HSE06 run on Fe2O5Sr3 in No. 71 finished: calculated energy gap = 2.06 eV
HSE06 run on GaLuO4Zn in No. 10 finished: calculated energy gap = 3.87 eV
DD-r²SCANH with spin-orbit coupling run on defect chalcopyrite Al2HgS4 finished: calculated energy gap = 3.69 eV
HSE06 run on IO5Sm in No. 15 (remark: 4f levels left out) finished: calculated energy gap = 3.14 eV
r²SCANh run on CaGa2Mg2N4 in No. 8 finished: calculated energy gap = 2.89 eV
r²SCAN run on TlPb4Se5 in I4/m finished: calculated energy gap = 0.00 eV
HSE06 run on GeO3Sr in No. 221 finished: calculated energy gap = 2.08 eV; vs expt.: band gap 2.7 eV (cubic perovskite)
HSE06 run on AlNbO4 in No. 13 finished: calculated energy gap = 4.86 eV
HSE06 run on double perovskite Ba2InO6Ta finished: calculated energy gap = 5.95 eV
r²SCANh run on Hg2MgO3 in No. 36 finished: calculated energy gap = 0.63 eV
r²SCAN+rVV10 run on K2Te3 in No. 36 finished: calculated energy gap = 0.76 eV
HSE06 run on BeCdS2 in No. 122 finished: calculated energy gap = 3.56 eV
r²SCAN run on B2Ir5Sc2Ti in No. 127 finished: calculated energy gap = 0.00 eV
r²SCAN0 run on gahnite (Al2O4Zn) finished: calculated energy gap = 7.33 eV
HSE06+D3 run on Na3P in P63/mmc finished: calculated energy gap = 1.41 eV
PBE0 run on AlCOSc in No. 166 finished: calculated energy gap = 1.86 eV
HSE06 run on Cu2GaAlTe2S2 in C2 finished: calculated energy gap = 1.63 eV
HSE06 run on nadorite (ClO2PbSb) finished: calculated energy gap = 2.80 eV
HSE06 run on K3NaO8S2 in No. 164 finished: calculated energy gap = 7.63 eV
an optimally tuned hybrid with spin-orbit coupling run on orthorhombic-I ZrO2 in Pbca finished: calculated energy gap = 5.90 eV; vs expt.: ZrO2 (phase not stated): band gap 5.8 eV (indirect)
HSE06 run on P2PdRb2 in No. 63 finished: calculated energy gap = 1.82 eV
PBE0 run on Ba2Hf3O8 in No. 12 finished: calculated energy gap = 6.44 eV
r²SCAN+U run on FeMnO6Y2 in No. 14 finished: calculated energy gap = 0.96 eV
HSE06 run on HMgNa3O8P2 in No. 2 finished: calculated energy gap = 7.02 eV
DD-r²SCANH run on Ga4LaO12Pr3 in No. 6 (remark: 4f levels left out) finished: calculated energy gap = 6.47 eV
HSE06 run on Ba4Ce2In2O11 in No. 6 finished: calculated energy gap = 3.67 eV
an optimally tuned hybrid with spin-orbit coupling run on BaF6Mg2 in No. 123 finished: calculated energy gap = 13.21 eV
G0W0 with spin-orbit coupling run on CaN2Sn in No. 33 finished: calculated energy gap = 2.68 eV; vs expt.: CaN2Sn (R-3m): band gap 2.3 eV (UV-vis diffuse reflectance)
DD-r²SCANH with spin-orbit coupling run on Cd3In2S6 in No. 146 finished: calculated energy gap = 2.78 eV
HSE06 run on Ba2O7Sn2Sr in No. 139 finished: calculated energy gap = 3.81 eV
HSEsol run on BaC4O4 in No. 140 finished: calculated energy gap = 4.14 eV
HSE06 run on GeS4Si in No. 82 finished: calculated energy gap = 3.48 eV